Simulation summary

PBE+D4 predicts that AuAgGa4 (Pmn21) (remark: doubtful: it includes the strain energy of another functional's geometry) has a formation energy of -0.06 eV/atom.
MACE-MPA-0 (machine-learned potential) predicts that As1 Cu4 Sn1 (P4mm) has a B_0 of 97 GPa.
PET-OMat-S (machine-learned potential) gives a sheet of CdF2 (remark: without LO-TO splitting) a maximum zone-center phonon frequency (no LO-TO splitting) of 294 cm⁻¹.
HSE06@PBE gives B4SbAs2P (P-42m) a calculated minimum vertical band gap of 1.627 eV.
r²SCAN predicts that Co1 Rh1 (R-3m) has an electronic DOS in a window of about ±0.4 eV centered on the Fermi energy of 1.230 states/eV per atom and a maximum local spin moment of 2.064 μB.
MACE-MPA-0 (machine-learned potential) gives LaRu3Si2 (P6/mmm) (+1.5% uniaxial strain along [0001]) a total energy per atom referenced to zero strain of 1.160 meV atom⁻¹ and a uniaxial stress (tension positive) of 1.434 GPa.
GGA-PBE gives Li2 Pb1 Sn1 (P4/mmm) (-1.5% uniaxial strain parallel to [110]) a mean ε_trans of 0.469 %.
Stillinger-Weber (force field) predicts that ordered Hg0.5Zn0.5S (P3m1) ((11-20) biaxial strain, ε = +2%) has a total energy per atom referenced to zero strain of 6.478 meV atom⁻¹ and a mean in-plane stress (negative in compression) of 2.202 GPa.
r2SCAN+rVV10 predicts that 2H-MoTe2 (+1% uniaxial strain parallel to [11-20]) has a total energy per atom referenced to zero strain of 0.857 meV atom⁻¹ and a uniaxial stress (tension positive) of 1.132 GPa.
SevenNet-l3i5 (machine-learned potential) predicts that Al2O3 (R3m) (-0.75% biaxial strain in the (0001) plane) has a lowest optical phonon frequency at Γ (imaginary shown as negative) of 217.5 cm⁻¹.
HSE06 predicts that cubic AlSb (-1.6% uniaxial strain parallel to [110]) has a calculated minimum vertical band gap of 2.330 eV. In experiments on unstrained AlSb (F-43m), the smallest direct gap is 2.2 eV (Gamma-point gap).
GFN1-xTB (tight binding) gives ordered AlP0.75Sb0.25 (Cm) ([010], [001] shear strain component = +3.6%) a total energy per atom referenced to zero strain of 3.110 meV atom⁻¹ and a shear stress of 1.265 GPa.
r²SCAN predicts that Al1 Co1 Ru1 Ta1 (P4mm) (remark: without LO-TO splitting) has a maximum zone-center phonon frequency (no LO-TO splitting) of 378 cm⁻¹.
GGA-PBEsol predicts that Ni1 Si6 Ti2 (Immm) has a formation energy of -0.35 eV/atom.
SevenNet-0+D3(BJ) (machine-learned potential) predicts that Ga3 Rb1 (I-4m2) ((100) biaxial strain, ε = -1.2%) has a total energy per atom referenced to zero strain of 1.037 meV atom⁻¹ and a mean in-plane stress (negative in compression) of -0.567 GPa.
LAK predicts that rock-salt SrS (Fm-3m) (+2% uniaxial strain parallel to [001]) (remark: doubtful) has an effective mass of electrons of 0.44 m_e.
GGA-PBE gives O9 Ru2 Sn1 Sr3 (Cmmm) ((001) biaxial strain, ε = -0.75%) a maximum distance from Sn to its first-shell neighbors of 2.037 Å and a lattice strain Δd/d_0 of the (001) planes of 0.399 %.
PBE0 predicts that tetragonal SrSnO3 (I4/mcm) has a calculated VBM–CBM gap of 4.22 eV. In experiments on SrSnO3 (Pnma), the band gap is 3.9 eV (powder, 295 K, UV-Vis-NIR reflectance).
MACE-MPA-0 (machine-learned potential) predicts that Cd1 Ge1 O7 Si2 (C2) has a B_0 of 158 GPa.
r²SCAN predicts that a 2D sheet of Ga1 Te1 has a harmonic mean of the directional hole effective masses of 1.918 m_e and an average in-plane Young's modulus of the sheet of 65.31 N/m.
PBE+D3(BJ) gives ordered MoSe1.5Te0.5 (P3m1) ((0001) biaxial strain, ε = +1.6%) a cell parameter a of 3.385 Å, a length of lattice vector c of 12.88 Å, a density of 7.232 g/cm3, an average nearest-neighbor distance ⟨d_NN⟩ of 2.573 Å, a distance from molybdenum to the closest atom in its first coordination shell of 2.539 Å and a maximum distance from Mo to its first-shell neighbors of 2.710 Å.
r²SCAN predicts that O4 Pb3 Sn1 (I4mm) (remark: doubtful: it includes the strain energy of another functional's geometry) has an E − E(P4mm ordering) of -17.85 meV atom⁻¹.
GGA-PBEsol predicts that chalcopyrite MgSiN2 (I-42d) (remark: without LO-TO splitting) has a maximum zone-center phonon frequency (no LO-TO splitting) of 866 cm⁻¹. When MgSiN2 (wurtzite-derived orthorhombic, Pna21) is measured, the highest zone-centre phonon is 1026 cm⁻¹ (powder, Raman).
PBE+D3(BJ) predicts that ordered W0.5Mo0.5Se2 (P-6m2) ((0001) biaxial strain, ε = +0.75%) has a calculated minimum vertical band gap of 1.246 eV. In the lab, unstrained W0.5Mo0.5Se2 (alloy, P63/mmc) shows a smallest direct gap of 1.56 eV (optical absorption at room temperature).